[r2SCAN] KSb(PO4)2 (R-3): magnetic moment = 0.0 μ_B/atom
[PBE] antiperovskite Sr3SnO (Pm-3m): magnetic moment = 0.0 μ_B/atom
[r2SCAN+rVV10] tetragonal CsAlS2 (I-42d, #122): magnetic moment = 0.0 μ_B/atom
[r2SCAN+rVV10] cubic KPd3Si (Pm-3m, #221): magnetic moment = 0.0 μ_B/atom
[r2SCAN] cubic DyHfGa6 (Fm-3m, #225) (remark: 4f moments left out): magnetic moment = 0.0 μ_B/atom
[r2SCAN] B2 MgAu (Pm-3m, #221): magnetic moment = 0.0 μ_B/atom
[PBE] monoclinic YNbN2 (Cm, #8): magnetic moment = 0.0 μ_B/atom
[r2SCAN] GaRhF6 (R-3): magnetic moment = 0.0 μ_B/atom
[r2SCAN] bixbyite In2O3: magnetic moment = 0.0 μ_B/atom
[r2SCAN+rVV10] tetragonal Ba2Ru2HgAs2 (I4/mmm, #139): magnetic moment = 0.0 μ_B/atom
[r2SCAN] orthorhombic EuPdCd (Pnma, #62): magnetic moment = 2.4 μ_B/atom
[r2SCAN] KLiSiF6 (P63mc): magnetic moment = 0.0 μ_B/atom
[r2SCAN+rVV10] monoclinic TlInO2Cl2 (P2/c, #13): magnetic moment = 0.0 μ_B/atom
[r2SCAN] orthorhombic LaPdGe (Pmmn, #59): magnetic moment = 0.0 μ_B/atom
[r2SCAN+rVV10] monoclinic YP2 (P21/c, #14): magnetic moment = 0.0 μ_B/atom
[r2SCAN] tetragonal Be2SiS4 (I-4, #82): magnetic moment = 0.0 μ_B/atom
[r2SCAN+rVV10] EuCd2Sb2 (P-3m1) (remark: the magnetic order is undecided): magnetic moment = 1.4 μ_B/atom; vs experiment: saturation moment per atom = 1.39 μB (trigonal layered, CaAl2Si2 type, single crystal, 1.8 K, SQUID magnetization)
[r2SCAN] calcite-type NaNO3: magnetic moment = 0.0 μ_B/atom
[r2SCAN+rVV10] orthorhombic KAgCa2Cl6 (Pmc21, #26): magnetic moment = 0.0 μ_B/atom
[r2SCAN+rVV10] LuAuO4 (Cmmm): magnetic moment = 0.0 μ_B/atom
[r2SCAN] CsLiMoO4 (F-43m): magnetic moment = 0.0 μ_B/atom
[r2SCAN+U] KNi2MnO6 (R-3): magnetic moment = 0.0 μ_B/atom
[r2SCAN] HfCu4In (P63mc): magnetic moment = 0.0 μ_B/atom
[r2SCAN] rhombohedral KLiY2O4 (R3m, #160): magnetic moment = 0.0 μ_B/atom